DFT results

Calculations on CBi2 (Fmmm, orthorhombic) with r²SCAN+rVV10 yield a formation energy of 0.78 eV atom⁻¹.
With MS2, we obtain for hafnium niobium sulfide (HfNbS) (P4/nmm, tetragonal) a formation energy of -1.00 eV atom⁻¹.
Calculations on Ca5MgFe4(CO2)2(CO3)12 (P-1, triclinic) with r²SCAN+U yield a shear elastic modulus of 19 GPa and a Young's modulus E of 48 GPa.
With the relaxation of a second structure type (r²SCAN+rVV10), we obtain for PdH (F-43m) a DFT bandgap shift ΔEg on going to the rocksalt phase of 0.00 eV and a relative volume change on going to the rocksalt phase of -7.3 %.
Calculations on γ-indium(II) selenide (gap: G0W0, wavelength: 589, thickness: 500) with r²SCAN+rVV10 with independent particles and G0W0's gap yield a spread in the absorption edge across light polarizations of 1.20 eV, an optical absorption coefficient α at 589 nm of 2.52 per μm, a theoretical maximum solar cell efficiency for a film 500 nm thick of 28.1 % and a high-frequency dielectric constant ε∞ in the independent-particle approximation of 7.21. Measurements on it find an electronic permittivity of 7.34 (layered, in the basal plane, reflectivity).
Calculations on LiMnN (P4/nmm) with r2SCAN meta-GGA yield a formation energy of -0.54 eV atom⁻¹.
With r2SCAN meta-GGA, we obtain for intermetallic Mn2IrAl (P1, triclinic) a largest atomic magnetic moment of 3.87 μB, a saturation magnetization of 0.00 T, an abs(P(EF)) of 0.00 % and a ferromagnetic stabilization energy relative to the lowest competing magnetic order of -147 meV per magnetic atom.
Calculations on MnFeO2(OH) (P21/m, monoclinic) with r²SCAN+U+rVV10 yield a largest atomic magnetic moment of 4.13 μB, a saturation magnetization of 0.00 T and a ferromagnetic stabilization energy relative to the lowest competing magnetic order of -94 meV per magnetic atom.